Within GGA-PBEsol, AgP<sub>3</sub>O<sub>6</sub> [#10] is found to have an energy of formation of -1.03 eV/atom.

Within PET-OMat-S (machine-learned potential), SrCu<sub>2</sub>P [#119] is found to have a bulk modulus of 64 GPa.

Within vdW-DF2, HfPtAu<sub>2</sub> [#123] (remark: doubtful: it relaxed to a cell whose proportions differ from the given one's by over 8%) is found to have a density of states within about 0.2 eV of the Fermi level of 0.958 states/eV per atom, a mean Fermi velocity of 3.398 10⁵ m/s, an elastic constant C11 of 151.6 GPa, an elastic constant C12 of 158.2 GPa, an elastic constant C13 of 100.6 GPa and an elastic constant C33 of 120.2 GPa.

Within TPSS, L10 AuCu is found to have a volume of 14.5 Å³/atom. In experiments on it, the volume is 14.39 Å³/atom (diffraction).

BaSe<sub>2</sub>O<sub>6</sub> [#146] was studied in rVV10, where its energy of formation equals -1.15 eV/atom.

SrGaAlTe<sub>4</sub> [#125] was studied in r2SCAN meta-GGA, where its volume equals 33.7 Å³/atom.

Ca2Rh2Ag [Immm] was studied in GGA-PBEsol, where its energy of formation equals -0.26 eV/atom.

BiScO<sub>2</sub>S [#99] was studied in GGA-PBEsol, where its bulk modulus equals 101 GPa.

Within HSE12s, TiIn3 [I4/mmm] is found to have a lowest optical phonon at the zone centre (negative if imaginary) of 78.69 cm⁻¹.

fluorite-type LuH2 [Fm-3m] (+4.5% shear strain between [001] and [110]) was studied in r2SCAN meta-GGA, where its phonon-limited resistivity at 300 K equals 14.0 μΩ cm. Experiment gives unstrained LuH2 (cubic fluorite, Fm-3m) a resistivity of 9.3 μΩ cm (295 K, four-probe resistivity).

Sr4Ir4AlSnSi2 [I4mm] was studied in GGA-PBEsol, where its volume equals 23.1 Å³/atom.

Within r2SCAN meta-GGA, Ba<sub>9</sub>Te<sub>2</sub>Se [#12] is found to have an energy of formation of -0.99 eV/atom.

Within GGA-PBEsol, MgInCu [P4/nmm] is found to have a calculated band gap of 0.00 eV.

Within r2SCAN meta-GGA, RbZnP [#194] is found to have a volume of 26.1 Å³/atom.

Within GGA-PBEsol, SrO<sub>3</sub> [#41] (at a pressure of 5 GPa) is found to have a volume of 13.1 Å³/atom.

BaSrCdBr<sub>6</sub> [#44] was studied in PET-MAD-S 1.6 (machine-learned potential) (remark: without LO-TO splitting), where its top optical phonon equals 150 cm-1.

La3BiO3 [C2/m] was studied in r2SCAN meta-GGA, where its calculated band gap equals 0.83 eV.

CdNi2AuN [P4/mmm] was studied in GGA-PBEsol, where its resistivity times mean free path, ρλ (in the basal plane) equals 11.95 10⁻¹⁶ Ω m², its resistivity times mean free path, ρλ (along c) equals 12.43 10⁻¹⁶ Ω m² and its Poisson's ratio (Hill average) equals 0.398.

Within r2SCAN meta-GGA, ordered Sc<sub>0.625</sub>In<sub>0.375</sub>N [#166] (remark: without LO-TO splitting) is found to have a top optical phonon of 650 cm-1.

Within rSCAN, Y<sub>3</sub>AgAl<sub>5</sub> [#189] is found to have a density of states within about 0.2 eV of the Fermi level of 0.354 states/eV per atom.

Within HISS+SOC, AgCuCdSnS4 [I-4] is found to have a calculated band gap of 1.58 eV.

Within r2SCAN meta-GGA, silver thiophosphate (Ag<sub>3</sub>PS<sub>4</sub>) [#215] ((111)-plane biaxial strain: +1.5%) (remark: without LO-TO splitting) is found to have a top optical phonon of 475 cm-1.

Sn<sub>3</sub>TeSe<sub>8</sub> [#166] (applied [11-20]–[0001] shear of +0.75%) was studied in vdW-DF-cx, where its density of states within about 0.4 eV of the Fermi level equals 0.272 states/eV per atom, its energy relative to the unstrained cell equals 0.044 meV/atom and its shear stress equals 0.072 GPa.

Within PET-OMat-S+D3(BJ) (machine-learned potential), Al8As7Sb [P-4m2] is found to have an energy of formation of -0.35 eV/atom.

Within r²SCANh, RbGaTe2 [I4/mcm] is found to have a volume of 34.6 Å³/atom.

W<sub>2</sub>MoS<sub>3</sub>Se<sub>3</sub> [#8] was studied in rVV10, where its volume equals 20.0 Å³/atom.

Within HLE17, Cu<sub>2</sub>SnTe<sub>3</sub> [#44] ((010)-plane biaxial strain: +1%) is found to have a density of states within about 0.2 eV of the Fermi level of 0.103 states/eV per atom.

ordered In<sub>0.5</sub>Al<sub>0.5</sub>Se [#62] was studied in GGA-PBEsol, where its energy of formation equals -0.57 eV/atom.

BeCu<sub>2</sub>GeTe<sub>4</sub> [#121] was studied in GGA-PBEsol, where its lowest optical phonon at the zone centre (negative if imaginary) equals 58.57 cm⁻¹.

Within PET-MAD-S 1.6 (machine-learned potential), Al2Se5 [I4/m] (+0.5% biaxial strain in the (001) plane) is found to have a volume of 25.5 Å³/atom.

Within GGA-PBEsol, BaRu2Sn2 [I4/mmm] is found to have a lowest optical phonon at the zone centre (negative if imaginary) of 76.02 cm⁻¹.

Y<sub>2</sub>PtCuAl<sub>4</sub> [#38] was studied in HSE06 hybrid DFT (remark: doubtful: it includes the strain energy of another functional's geometry), where its energy of formation equals -0.84 eV/atom.